- Cs3Mn3V4O16 in P-1: r2SCAN+U (remark: the magnetic order is undecided) largest atomic magnetic moment 3.36 μB, spontaneous magnetization 0.32 T, energetic preference for ferromagnetism over the lowest-lying alternative ordering 0.0 meV per magnetic atom
- Fe3Co in P4/mmm: r2SCAN meta-GGA largest atomic magnetic moment 2.87 μB, spontaneous magnetization 2.48 T, absolute value of the spin polarization at EF 18 %, energetic preference for ferromagnetism over the lowest-lying alternative ordering 220 meV per magnetic atom; vs observed: Fe3Co (phase not stated): saturation magnetisation = 2.504 T (298 K)
- Mn2CoGe in Imm2: r2SCAN meta-GGA largest atomic magnetic moment 3.51 μB, spontaneous magnetization 0.00 T, absolute value of the spin polarization at EF 0.00 %, energetic preference for ferromagnetism over the lowest-lying alternative ordering -44 meV per magnetic atom; vs observed: Mn2CoGe (F-43m): saturation moment per atom = 0.7475 μB (polycrystal, 5 K, SQUID)
- Ni4H in Pm-3m: r2SCAN meta-GGA largest atomic magnetic moment 0.91 μB, spontaneous magnetization 0.63 T, absolute value of the spin polarization at EF 75 %, energetic preference for ferromagnetism over the lowest-lying alternative ordering 45 meV per magnetic atom